Calculations on GaSnSb in P-3m1 with r2SCAN+rVV10 yield a volume per atom of 30.8 Å³ per atom. Calculations on La4TaN5 in I4 with r²SCAN yield a volume per atom of 16.8 Å³ per atom. Calculations on Zr36VGe17N18 in P-6m2 with r²SCAN yield a volume per atom of 15.9 Å³ per atom. Calculations on monoclinic NaGeTaO5 in C2/c with HSE06 yield a volume per atom of 13.0 Å³ per atom. Experimentally, it has a volume of 12.75 Å³/atom (diffraction). Calculations on monoclinic ordered Hf0.5Zr2.5N2 in C2/m with r²SCAN yield a volume per atom of 14.5 Å³ per atom. With r²SCAN, we obtain for orthorhombic GaCu3O6 in Cmmm a volume per atom of 9.8 Å³ per atom. Calculations on Sr5Ge3 in I4/mcm with r²SCAN yield a volume per atom of 32.9 Å³ per atom. In the lab, Sr5Ge3 (I4/mcm) shows a volume of 32.61 Å³/atom (298 K, diffraction). With r²SCAN, we obtain for hexagonal Sn6SiO8 in P63mc a volume per atom of 18.3 Å³ per atom. When it is measured, the volume is 18.77 Å³/atom (diffraction).